First-principles data

HgAg<sub>2</sub>SiS<sub>2</sub>Se<sub>2</sub> (Fmm2) by r2SCAN => calculated bandgap energy 0.4 eV
osmium disilicide (OsSi<sub>2</sub>) (Fm-3m), same cell size and shape as FeSi<sub>2</sub> by HSE06 => calculated bandgap energy 0.0 eV [experimental value: unstrained OsSi2 (Cmce): band gap 1.4 eV (thermal activation of high-temperature resistivity)]
SrSnO3 (R-3) by GW (G0W0@HSE06) => calculated bandgap energy 5.3 eV [experimental value: SrSnO3 (orthorhombic perovskite, Pnma): band gap 4.27 eV (indirect)]
h-BN (P63/mmc), +4.5% shear strain between [11-20] and [1-100] by HISS => calculated bandgap energy 6.0 eV [experimental value: unstrained BN (hexagonal, P63/mmc): band gap 5.95 eV (single crystal, direct)]